Calculated properties

formula; symmetry; case; functional; result; lab value
(01-18) Sc₄N₃ surface; R-3m; -; DFT (r2SCAN); vacuum work function 2.5 eV; -
KCa2YTe4; Cmmm; -; r2SCAN+rVV10; formation enthalpy -1.8 eV atom⁻¹; -
pentalithium aluminate; Pbca; -; DFT (r2SCAN); calculated direct gap Eg^dir 5.65 eV; -
Co4Pt3; Cmmm; (010) surface, slab: large; RPBE; "adsorption energy of atomic hydrogen at the GGA-RPBE level -0.23 eV; RPBE adsorption energy of CO -1.19 eV; E_ads(H) − E_ads(CO) (RPBE) 0.96 eV"; -
(110) Hf₁₆Mg₁₆PN₃₁ surface; Fmm2; -; DFT (r2SCAN); surface energy 2.3 J m-2; -
Ca2LaGa3ZrSi2O14; C2; -; hybrid DFT (HSE06); net magnetization 0.0 μB per atom; -
Bi₁₇IrMg₁₈CaNa₁₇; P4mm; -; hybrid DFT (HSE06); calculated energy gap 0.0 eV; -
Sc₃SrO₅; Cmcm; -; DFT (r2SCAN); "G-modulus 88 GPa; elastic modulus (E) 222 GPa"; -
(10-10) ReLa₃O₆Cl₃ surface; P6₃/m; -; r2SCAN+rVV10; ionization potential 4.7 eV; -
(01-13) La₂O₄ surface; P3₁21; -; DFT (r2SCAN); surface energy 0.8 J m-2; -
SnAg₂TeSe₂; Cmc2₁; nonmagnetic calculation; r2SCAN+rVV10; cell volume per atom 29 Å³/atom; -
barium zincate; Cmcm; -; hybrid DFT (HSE06); cell volume per atom 16 Å³/atom; BaZnO2 (P3121): volume 16.84 Å³/atom (diffraction)
AgWTa₂P₂S₂; P-6m2; -; DFT-PBEsol; "G-modulus 46 GPa; elastic modulus (E) 125 GPa"; -
Cs₂SiAs₂; P4₂/mcm; -; HSEsol; net magnetization 0.0 μB per atom; -
(151) BiSrNa₃O₅ surface; C2/m; against: water; r2SCAN+rVV10; "ionization potential (semilocal DFT) 5.07 eV; electron affinity χ from a semilocal functional 3.16 eV"; -
AlKSb₄; Pnma; -; hybrid DFT (HSE06); cell volume per atom 34 Å³/atom; -
NiAs-type chromium antimonide; -; -; r2SCAN+rVV10; "crystal density 7.02 g cm⁻³; energy above the convex hull of competing phases -81 meV/atom; E_coh 3.42 eV atom⁻¹; electronic density of states at the Fermi level N(EF) 0.40 per eV per atom"; density 7.11 g/cm³ (hexagonal, 298 K)
Be₂Sr₃O₃Te₂; R32; -; hybrid DFT (HSE06); formation enthalpy -2.5 eV atom⁻¹; -
V₆LiO₇; C2/m; -; DFT (r2SCAN); "crystal density 5.32 g cm⁻³; energy above the convex hull of competing phases 29 meV/atom; E_coh 5.87 eV atom⁻¹; electronic density of states at the Fermi level N(EF) 0.37 per eV per atom"; -
Ba3Cu2O5; Immm; -; DFT (r2SCAN); calculated energy gap 0.9 eV; -
Cd₁₀GdNaO₈S₄; P1; -; DFT (r2SCAN); K0 65 GPa; -
Ga₂InScN₄; Pc; -; DFT (r2SCAN); "G-modulus 70 GPa; elastic modulus (E) 184 GPa"; -
HfIn₆Lu₂₁N₂₈; R-3; -; DFT (r2SCAN); formation enthalpy -1.6 eV atom⁻¹; -
zirconium monosilicide; Pnma; -; DFT (r2SCAN); "crystal density 5.61 g cm⁻³; energy above the convex hull of competing phases -99 meV/atom; E_coh 6.16 eV atom⁻¹; electronic density of states at the Fermi level N(EF) 0.28 per eV per atom"; ZrSi (B27 orthorhombic, Pnma): density 5.56 g/cm³